Calculated properties

Within HSE06, CuAsTe3 (#36) is found to have a theoretical band gap of 0.3 eV.

Nb5O12F (#51) was studied in HSE06, where its theoretical smallest direct band-gap energy E_g,dir equals 3.81 eV and its theoretical E_gap with SO coupling equals 3.10 eV.

Cu2CrSiS4 (I-42m) was studied in r2SCAN, where its average QTAIM charge of Cu equals 0.54 e, its average QTAIM charge of Cr equals 1.19 e, its average QTAIM charge of Si equals 2.66 e and its average QTAIM charge of S equals -1.23 e.

Sr2CuO2F2 (I4/mmm) was studied in r2SCAN, where its Néel transition temperature equals 225 K, its mean-field ordering temperature equals 449 K, its Curie–Weiss θ equals -295 K, its bandwidth of the spin-wave dispersion equals 541 meV and its maximum magnon velocity equals 170 km s⁻¹.

CaCoP (#129) was studied in r2SCAN+rVV10, where its orbital-resolved DOS at E_F for Ca 3d (eV⁻¹ per Ca atom) equals 0.30, its orbital-resolved DOS at E_F for Co 3d (eV⁻¹ per Co atom) equals 0.66 and its orbital-resolved DOS at E_F for P 3p (eV⁻¹ per P atom) equals 0.27.

LiBa2GaS4 (#11) was studied in HSE06, where its theoretical smallest direct band-gap energy E_g,dir equals 3.24 eV and its theoretical E_gap with SO coupling equals 3.06 eV. Experiment gives it a band gap of 3.54 eV (diffuse reflectance).

MgNbPd2 (P4/mmm) was studied in r2SCAN, where its orbital-resolved DOS at E_F for Nb 4d (eV⁻¹ per Nb atom) equals 1.04 and its orbital-resolved DOS at E_F for Pd 4d (eV⁻¹ per Pd atom) equals 0.23.

Within r2SCAN, Ni14PtGe (#38) is found to have a mean atomic volume of 11 Å³/atom.

Within r2SCAN+rVV10 shifted to the HSE06 gap, Li6HgI8 (Fm-3m) is found to have a long-wavelength limit of the optical refractive index n_∞ of 2.14, a high-frequency dielectric constant of 4.57, a real refractive index (589 nm) of 2.28, an E_onset (direct absorption, α = 1/μm) of 2.27 eV, a theoretical offset of the absorption onset above the band gap of 0.39 eV and an E_onset (direct absorption, α = 10/μm) of 3.61 eV.

In2VCl5 (#44) was studied in r2SCAN+U+rVV10, where its magnetization equals 0.098 T.

Within r2SCAN+U+rVV10, Na6NiI8 (#225) is found to have an energy above the convex hull of 31 meV atom⁻¹, a density of 4.00 g cm⁻³ and a ΔE_f with SOC of -1.188 eV atom⁻¹.

Within r2SCAN, SrMg9Ir2 (#141) is found to have a principal component of the electric field gradient at the strontium site of -0.76 ×10²¹ V/m², an EFG asymmetry (Sr) of 0.00, a size of the Sr NMR quadrupolar coupling C_Q of 5.61 MHz and a highest NQR transition frequency for Sr of 0.936 MHz.

K2NaYBr6 (#14) was studied in r2SCAN+rVV10, where its first-neighbor distance r(Y–Br) equals 2.78 Å, its first-neighbor distance r(Na–Br) equals 2.89 Å and its first-neighbor distance r(K–Br) equals 3.25 Å.

Zr2Ir12Si7 (#147) was studied in r2SCAN, where its theoretical band gap equals 0.0 eV.

Within r2SCAN, Ca4Ni2Zn3 (#12) is found to have a ρλ along the worst axis of 27.0 ×10⁻¹⁶ Ω m².

C14N4Cl4F6 (#2) was studied in r2SCAN+rVV10 shifted to the HSE06 gap, where its long-wavelength limit of the optical refractive index n_∞ equals 1.93, its high-frequency dielectric constant equals 3.73, its real refractive index (589 nm) equals 2.08, its Δn (long-wavelength limit) equals 0.664, its Δn at 589 nm equals 0.899 and its V_d equals 6.1.

Cs2PbBr2F2 (#139) was studied in r2SCAN with spin–orbit coupling, where its VB spin splitting equals 0.00 meV, its valence-band spin-splitting coefficient α equals 0.00 eV Å, its spin splitting of the conduction band equals 0.00 meV and its conduction-band spin-splitting constant α equals 0.00 eV Å.

Nb2AuIn (#139) was studied in r2SCAN, where its Re(ε) at 633 nm equals 4.9 and its absorptive part ε_2 of the complex permittivity for 633 nm light equals 21.

NbPdSe5 (#63) was studied in r2SCAN+rVV10, where its first-neighbor distance r(Pd–Se) equals 2.50 Å and its first-neighbor distance r(Nb–Se) equals 2.63 Å.

Within r2SCAN, BiB2O4F (#145) is found to have an elastic stiffness C11 of 170 GPa, an elastic stiffness C12 of 33.3 GPa, an elastic stiffness C13 of 65.8 GPa, an elastic stiffness C33 of 218 GPa, an elastic stiffness C44 of 56.3 GPa and an elastic stiffness C14 of -4.5 GPa.

Within r2SCAN, Pd2PtSn4 (#12) is found to have a principal component of the electric field gradient at the palladium site of -4.54 ×10²¹ V/m², an EFG asymmetry (Pd) of 0.78, a size of the Pd NMR quadrupolar coupling C_Q of 72.5 MHz and a highest NQR transition frequency for Pd of 19.9 MHz.

BaYZn3CoO7 (#36) was studied in HSE06, where its magnitude of the largest Co magnetic moment within atomic spheres equals 2.90 μ_B and its magnitude of the largest O magnetic moment within atomic spheres equals 0.20 μ_B.

Y2Ir2Si2C (#12) was studied in r2SCAN, where its spectral reflectance R(λ) at 450 nm equals 41 %, its spectral reflectance R(λ) at 550 nm equals 39 %, its spectral reflectance R(λ) at 633 nm equals 42 % and its spectral reflectance R(λ) at 650 nm equals 45 %.

PdGe4 (Ccce) was studied in r2SCAN, where its imaginary part of the interband dielectric function at 0.5 eV equals 106, its imaginary part of the interband dielectric function at 0.75 eV equals 88, its imaginary part of the interband dielectric function at 1 eV equals 69, its imaginary part of the interband dielectric function at 1.25 eV equals 59, its imaginary part of the interband dielectric function at 1.5 eV equals 47 and its imaginary part of the interband dielectric function at 2 eV equals 36.

CsNb6S8 (#147) was studied in r2SCAN, where its unscreened Drude ħω_p equals 2.19 eV, its minimum Drude plasma frequency over polarization directions equals 0.51 eV, its lowest volume plasmon energy E_p equals 0.89 eV, its threshold photon energy ħω_ib for interband absorption equals 0.31 eV, its photon-energy span of the clear window above the plasmon equals 0.00 eV and its fraction of incident sunlight absorbed by an opaque specimen equals 58 %.

Y2PtTe (#166) was studied in r2SCAN+rVV10 (remark: metallic, and in good metals electrons carry most of the heat), where its electronic thermal conductivity at 300 K from the Wiedemann–Franz law (r2SCAN) equals 10 W m-1 K-1, its K/G equals 2.30, its longitudinal speed of sound equals 3.86 km s⁻¹, its transverse speed of sound equals 2.03 km s⁻¹, its average sound speed v_avg equals 2.27 km s⁻¹, its θ_D equals 226 K and its minimum lattice contribution to the thermal conductivity equals 0.49 W m-1 K-1.

CsPSeS2 (#71) was studied in r2SCAN+rVV10, where its first-neighbor distance r(P–S) equals 1.98 Å, its first-neighbor distance r(P–Se) equals 2.31 Å and its first-neighbor distance r(Cs–S) equals 3.63 Å.

Within r2SCAN, Al2O3 (P-31c) is found to have an average Bader volume per Al atom of 3.2 Å^3 and an average Bader volume per O atom of 12.8 Å^3.

La2Fe3Ni (#166) was studied in r2SCAN, where its E_f equals 0.1 eV atom⁻¹.

Within r2SCAN+rVV10, C24H22Cu2I2N4 (P-1) is found to have an elastic stiffness C45 of 4.7 GPa, an elastic stiffness C46 of -0.4 GPa and an elastic stiffness C56 of -0.8 GPa.

Within r2SCAN+rVV10, C14H12MnN2O6 (#14) is found to have an elastic stiffness C44 of 9.5 GPa, an elastic stiffness C55 of 21.0 GPa, an elastic stiffness C66 of 18.2 GPa, an elastic stiffness C15 of 50.1 GPa, an elastic stiffness C25 of 9.6 GPa and an elastic stiffness C35 of 7.8 GPa.

PbHf(AsO4)2 (#12) was studied in r2SCAN, where its average QTAIM charge of Pb equals 1.56 e, its average QTAIM charge of Hf equals 2.81 e, its average QTAIM charge of As equals 2.86 e and its average QTAIM charge of O equals -1.26 e.